DFT results

Formula	Space group	System	Method	Remark	Result	experiment
LiYPtSi	No. 216	-	HSE	-	computed energy band gap 1.28 eV	-
MgZn$_{4}$Se$_{2}$Te$_{3}$	No. 160	-	TASK	-	average electron effective mass 0.23 m_e	-
Cs3AsO4	P63	-	SevenNet-0 (machine-learned potential)	-	bulk elastic modulus 10 GPa	-
Al$_{3}$GaTe$_{6}$	No. 1	-	GGA-PBEsol	-	ΔH$_{f}$ -0.34 eV per atom	-
ZrTiNb$_{4}$Mo$_{6}$	No. 12	-	optB88-vdW	-	electronic density of states near the Fermi level (within about 0.4 eV) 0.988 states/eV per atom	-
AgCd$_{2}$InS$_{4}$	No. 121	-3% biaxial strain in the (001) plane	r²SCAN	-	lowest zone-centre optic mode frequency (negative when imaginary) 38.98 cm⁻¹	-
TlScF$_{6}$	No. 148	+1.2% uniaxial strain along [0001]	TM	-	atomic volume 14.3 Å^3/atom	-
CuNiGe$_{3}$O$_{8}$	No. 8	-2.25% biaxial strain in the (100) plane, other dimensions held	BEEF-vdW	doubtful	strain energy per atom 29.81 meV/atom; average in-plane normal stress (+ tensile, − compressive) -10.13 GPa	-
TaNi	P4/mmm	-	HSE	-	bulk elastic modulus 220 GPa	-
Mg$_{2}$CdZnSe$_{4}$	No. 38	-	PET-MAD-S 1.6 (machine-learned potential)	-	ΔH$_{f}$ -1.13 eV per atom	-
ScPtAgIn	No. 216	-	HSE	-	bulk elastic modulus 123 GPa	-
TiPtAl	No. 194	+2.4% uniaxial strain along [11-20]	GGA-PBEsol	-	electronic density of states near the Fermi level (within about 0.2 eV) 0.666 states/eV per atom; strain energy per atom 5.863 meV/atom; stress along the uniaxial loading direction (positive for tension) 5.156 GPa	-
Ni$_{2}$Ir	No. 187	-	DFT-LDA	doubtful: it includes the strain energy of another functional's geometry	ΔH$_{f}$ 0.11 eV per atom	-
WAlO4	Cmmm	+2% biaxial strain in the (001) plane, other dimensions held	r²SCAN+SOC	-	electronic density of states near the Fermi level (within about 0.2 eV) 0.183 states/eV per atom	-
Zn$_{2}$AlGa$_{3}$O$_{8}$	No. 166	-	r²SCAN	-	ρ 5.817 g cm⁻³; mean NN distance 1.947 Å; unit-cell parameter a 5.862 Å; length of lattice vector c 14.24 Å; mean separation ⟨d⟩ between gallium and its 6 closest neighbors 1.986 Å; mean separation ⟨d⟩ between aluminum and its 6 closest neighbors 1.928 Å	-
AlIn$_{3}$P$_{3}$Sb	No. 6	-	r²SCAN	-	average electron effective mass 0.10 m_e	-
HfGa7	Fm-3m	-	OFR2	-	ΔH$_{f}$ -0.08 eV per atom	-
In3AlAs2Bi2	P3m1	-	PET-OMat-S (machine-learned potential)	-	VRH shear modulus G 14.82 GPa; aggregate Young's modulus Y (VRH) 39.36 GPa; c$_{11}$ 53.40 GPa; c$_{12}$ 28.59 GPa; c$_{13}$ 27.77 GPa; c$_{33}$ 70.82 GPa	-
Sr$_{2}$CaO$_{2}$ClBr	No. 107	-	MACE-MPA-0 (machine-learned potential)	-	lowest zone-centre optic mode frequency (negative when imaginary) 34.71 cm⁻¹	-
Sc$_{2}$TiNbO$_{7}$	No. 8	-	GGA-PBEsol	-	bulk elastic modulus 130 GPa	-
Cu$_{4}$MnSe$_{4}$	No. 121	-	DFT-LDA	-	net magnetic moment μ 0.33 μ_B/atom	-
HfTi$_{3}$N$_{4}$Br$_{4}$	No. 6	-	r²SCAN+D3(BJ)	-	atomic volume 16.7 Å^3/atom	-
FeB2	Pnma	at 5 GPa	PET-OMAD-S (machine-learned potential)	-	atomic volume 6.9 Å^3/atom	FeB2 (P6/mmm) at ambient pressure: volume = 8.12 Å³/atom (diffraction)
Cu$_{8}$Se$_{3}$O	No. 216	-	r²SCAN	-	atomic volume 20.4 Å^3/atom	-
YSn	No. 63	-	SevenNet-l3i5 (machine-learned potential)	-	lowest zone-centre optic mode frequency (negative when imaginary) 37.69 cm⁻¹	-
HfWSe$_{2}$Te$_{2}$	No. 187	-	rVV10	-	electronic density of states near the Fermi level (within about 0.2 eV) 0.418 states/eV per atom	-
MgZnO2	Pmmn	+3% biaxial strain in the (100) plane	r²SCAN	-	directionally averaged lattice thermal conductivity κ$_{L}$ at 300 K 8.256 W/(m K); isotopically pure lattice thermal conductivity κ$_{pure}$ at 300 K, averaged over x, y and z 8.347 W/(m K)	-
CaLaIr	No. 156	on the lattice of SrLaIr	HSE	-	electronic density of states near the Fermi level (within about 0.2 eV) 0.438 states/eV per atom; average band velocity magnitude at E$_{F}$ 3.655 10⁵ m/s	-
Na$_{2}$TlBiI$_{4}$Br$_{2}$	No. 1	-	r²SCAN	-	ρ 4.725 g cm⁻³; mean NN distance 3.026 Å; unit-cell parameter a 7.811 Å; unit-cell parameter b 7.898 Å; length of lattice vector c 8.560 Å; mean separation ⟨d⟩ between iodine and its 4 closest neighbors 3.251 Å	-
Na$_{3}$TeF	No. 221	-2.4% biaxial strain in the (001) plane	GGA-PBEsol	-	atomic volume 19.6 Å^3/atom	-
zinc-blende aluminum phosphide	No. 216	-1% uniaxial strain along [110]	PBEsol+D3	-	atomic volume 20.2 Å^3/atom	-
BaMoF$_{6}$	No. 148	-	GGA-PBEsol	-	unit-cell parameter a 6.381 Å; length of lattice vector c 15.65 Å; ρ 3.135 g cm⁻³; mean NN distance 2.030 Å	-